DFT results

[SevenNet-0 (machine-learned potential)] ScLaSi (I4/mmm, no. 139): V/N = 25.5 Å^3/atom
[GGA-PBE] Y2O2Se (I4/mmm): V/N = 17.9 Å^3/atom
[GGA-PBEsol] SnLiSr (P63/mmc, no. 194): V/N = 27.3 Å^3/atom
[GGA-PBEsol] rock-salt BiY: V/N = 30.3 Å^3/atom
[PET-MAD-S 1.6 (machine-learned potential)] TiHf2N3 (Immm, no. 71): V/N = 11.0 Å^3/atom
[SevenNet-0 (machine-learned potential)] KCsSe (F-43m, no. 216): V/N = 45.8 Å^3/atom
[GGA-PBE] Fe2O3 (R-3c, no. 167): V/N = 8.9 Å^3/atom [experimental value: volume = 10.06 Å³/atom (diffraction)]
[PET-OMat-S (machine-learned potential)] TiRuTe (F-43m): V/N = 19.2 Å^3/atom
[rVV10] GeSb2STe3 (Cm, no. 8): V/N = 30.6 Å^3/atom
[SevenNet-l3i5 (machine-learned potential)] ordered HgTe0.75Se0.25 (P-43m, no. 215): V/N = 35.5 Å^3/atom
[PET-OMAD-S+D3(BJ) (machine-learned potential)] AlCsBr4 (Pnma, no. 62): V/N = 34.3 Å^3/atom [experimental value: volume = 38.05 Å³/atom (293 K, diffraction)]
[SevenNet-0 (machine-learned potential)] ordered RbCd0.5Hg0.5F3 (Fm-3m, no. 225): V/N = 19.1 Å^3/atom